Simulation summary

| Compound | Symmetry | Case | Theory | Remark | Result | experimental value |
|---|---|---|---|---|---|---|
| Rb<sub>3</sub>AuI<sub>2</sub> | Immm | - | DFT (r2SCAN) | - | formation energy per atom -1.31 eV per atom | - |
| NbWB<sub>2</sub> | Pmc2<sub>1</sub> | - | DFT-PBEsol | - | density of states N(E) averaged over approximately E<sub>F</sub> ± 0.2 eV 0.374 states/eV per atom; Voigt–Reuss–Hill shear modulus 196.7 GPa; aggregate Young's modulus Y (VRH) 489.1 GPa; Poisson's ratio ν<sub>H</sub> in the Hill approximation 0.243; isotropic aggregate V<sub>P</sub> 7.079 km/s; transverse elastic wave velocity in the polycrystal 4.123 km/s | - |
| Pb<sub>3</sub>Se<sub>2</sub>Te | P2<sub>1</sub>/m | - | TPSS | doubtful: it includes the strain energy of another functional's geometry | formation energy per atom -0.52 eV per atom | - |
| Ca<sub>2</sub>Co<sub>4</sub>B<sub>4</sub>ON | Cmmm | uniaxial strain ∥ [100]: +2.4% | DFT-PBEsol | - | wavenumber of the lowest-lying optical phonon at the Brillouin zone centre (negative if imaginary) 165.3 1/cm | - |
| CdAs<sub>2</sub> | I4<sub>1</sub>22 | - | DFT (LDA) | - | cell volume per atom 23.7 Å³/atom | - |
| Ca<sub>2</sub>HgCuP<sub>2</sub> | P-6m2 | - | DFT (LDA) | - | density of states N(E) averaged over approximately E<sub>F</sub> ± 0.2 eV 0.477 states/eV per atom | - |
| ZnSe | - | uniaxial strain ∥ [110]: +0.75% | DFT (r2SCAN) | - | computed smallest direct gap 1.834 eV | unstrained ZnSe (zincblende, F-43m): band gap 2.7 eV (298 K) |
| NbMo<sub>2</sub>AlC<sub>2</sub> | P6<sub>3</sub>/mmc | - | DFT-PBEsol | - | cell volume per atom 12.4 Å³/atom | - |
| LuNi<sub>4</sub>Al | F-43m | - | HSE12s | - | computed electronic band gap 0.00 eV | - |
| Rb<sub>2</sub>RuClBr<sub>5</sub> | I4mm | at the lattice parameters of Cs<sub>2</sub>RuClBr<sub>5</sub> | hybrid DFT (HSE06) | - | highest spin magnetic moment among all atomic sites 1.563 Bohr magnetons | - |
| Ge2BiGaTe5 | Cm | - | hybrid DFT (HSE06) | - | computed electronic band gap 0.57 eV | - |
| Ca<sub>4</sub>Ni | Pm-3m | - | DFT-PBEsol | - | density of states N(E) averaged over approximately E<sub>F</sub> ± 0.2 eV 0.692 states/eV per atom; Voigt–Reuss–Hill shear modulus 15.69 GPa; aggregate Young's modulus Y (VRH) 39.27 GPa; elastic stiffness coefficient c<sub>11</sub> 50.59 GPa; elastic stiffness coefficient c<sub>12</sub> 14.26 GPa; elastic stiffness coefficient c<sub>44</sub> 14.22 GPa | - |
| Sc<sub>2</sub>Se<sub>3</sub> | P-3m1 | - | mBEEF | - | average electron effective mass 0.64 m0 | - |
| AlNbO4 | P21212 | - | MS1 | - | cell volume per atom 10.2 Å³/atom | - |
| HfMoPtS<sub>6</sub> | P3m1 | - | DFT (LDA) | - | density of states N(E) averaged over approximately E<sub>F</sub> ± 0.2 eV 0.200 states/eV per atom | - |
| ScAl4N5 | I-4m2 | -1.5% uniaxial strain along [100] | r2SCAN+rVV10 | - | computed electronic band gap 2.98 eV | Sc0.20Al0.80N (wurtzite, P63mc): band gap 5.4 eV (film, optical absorption) |